LDA predicts that orthorhombic Bi4S3Te3 [Immm] (P = 2 GPa) has a computed band gap of 0.0 eV. Experiment gives Bi2Te1.5S1.5 (alloy, R-3m) at ambient pressure a band gap of 0.2 eV (ARPES at 10-80 K).
HSE06@PBE predicts that wurtzite ZnSe [P63mc] has a computed band gap of 2.3 eV. Experiment gives it a band gap of 2.87 eV (at 15 K, by transmission spectroscopy, on a single crystal).
rev-vdW-DF2 gives tetragonal BeS2Sn [P4mm] a computed band gap of 0.0 eV.
HSEsol predicts that tetragonal O9Pb3Ti2Zr [P4mm] has a computed band gap of 2.8 eV.
HSE06 gives trigonal Bi4GeTe7 [P-3m1] a computed band gap of 0.8 eV. In the lab, it shows a band gap of 0.21 eV (electrical resistivity).
PW91 predicts that cubic perovskite lanthanum aluminate (uniaxial strain ∥ [111]: -0.8%) has a computed band gap of 3.5 eV. Experimentally, unstrained LaAlO3 (perovskite, R-3c) has a band gap of 5.6 eV.
PBE+rVV10L predicts that trigonal Se2TaTe2W [P3m1] has a computed band gap of 0.0 eV.
PBEsol gives cubic Bi2Zn3 [Pn-3m] (same cell size and shape as Zn3Sb2) a computed band gap of 0.0 eV.
HSE06@PBE predicts that orthorhombic Mg2SiO4 (magnesium orthosilicate) [Pbam] has a computed band gap of 6.6 eV. Experimentally, Mg2SiO4 (forsterite, Pnma) has an optical gap of 7.5 eV (single crystal, onset of absorption, possibly excitonic, band gap may be higher, optical transmission).
GW (G0W0@PBE) predicts that orthorhombic Al2O3 (alumina) [Cmc21] has a computed band gap of 7.1 eV. Experimentally, Al2O3 (R-3c) has a band gap of 9.0 eV.
LDA predicts that tetragonal C3NiP4 [I-42m] (P = 4 GPa) has a computed band gap of 0.0 eV.
HSE06@PBE gives Li7TaO6 [R3] (-1.5% uniaxial strain along [0001], other dimensions held) a computed band gap of 6.5 eV.
r2SCAN gives orthorhombic Br2CuLi [Pmn21] (same cell size and shape as LiCuCl2) a computed band gap of 2.0 eV.
HSE06@PBE gives trigonal CdMg2O6Zn3 [P3m1] ((11-20) plane strained biaxially by +1%) a computed band gap of 2.7 eV.
PBEsol gives trigonal CsI2Tl [P-3m1] a computed band gap of 2.6 eV.
PBEsol gives monoclinic AgLaSTe [P21/c] ((010) plane strained biaxially by -1.6%) a computed band gap of 0.6 eV.
PBEsol gives zinc-blende BeSe [F-43m] (+4.5% shear strain between [110] and [001]) a computed band gap of 2.2 eV. When unstrained BeSe (adamantine, F-43m) is measured, the band gap is 4.3 eV (300 K).
rev-vdW-DF2 predicts that orthorhombic GeSi4Sn3 [Cmm2] (+1.6% biaxial (001) strain at constant perpendicular cell length) has a computed band gap of 0.0 eV.
HSE06@PBE gives tetragonal Br4PbSn [P4/nmm] a computed band gap of 2.0 eV.
AM05 gives BaSrHf2O6 [Cmmm] a computed band gap of 3.5 eV.
PBE gives LiGaAsCl [I212121] (at 6 GPa) a computed band gap of 1.0 eV.
r2SCAN gives MgZn4O5 [Imm2] (+2.4% uniaxial strain along [010], other dimensions held) a computed band gap of 1.5 eV. In the lab, Mg0.2Zn0.8O (wurtzite, P63mc) shows a band gap of 3.58 eV (film, 300 K, UV-Vis transmittance and reflectance).
LDA predicts that monoclinic CoGeNiSi [P21] (uniaxial strain ∥ [100]: +1.2%) has a computed band gap of 0.0 eV.
PBE predicts that rhombohedral Ga2InO6Y [R3] has a computed band gap of 2.6 eV.
LDA predicts that an ultrathin sheet of S8Sn3Zr (ε_biax = +2.4% in plane) has a computed band gap of 0.7 eV.
HSE06@PBE gives monoclinic In2SeTe [Cm] (uniaxial strain ∥ [100]: -1.6%) a computed band gap of 0.8 eV.
AM05 gives cotunnite-type SnCl2 [Pnma] a computed band gap of 3.1 eV. In experiments on it, the band gap is 3.9 eV.
PBE gives orthorhombic RbOH (rubidium hydroxide) [Cmcm] a computed band gap of 2.9 eV.
HSE06@PBE predicts that tetragonal ZrO2 (zirconia) [P42/nmc] has a computed band gap of 6.1 eV. Experimentally, it has a band gap of 5.8 eV (tetragonal).
revPBE+D3(BJ) predicts that beta-brass (CuZn) (P = 5 GPa) has a computed band gap of 0.0 eV. Experimentally, CuZn (Pm-3m) at ambient pressure has a band gap of 0 eV (metallic, no gap).
HSE06 predicts that cubic barium titanate [Pm-3m] ((001) plane strained biaxially by +1.6%) has a computed band gap of 3.0 eV. In experiments on unstrained BaTiO3 (Pm-3m), the band gap is 3.41 eV (thermal gap from high-temperature equilibrium conductivity (above 600 C), conductivity minimum vs PO2).
LDA gives monoclinic N3Sc2Y [C2/m] a computed band gap of 0.0 eV.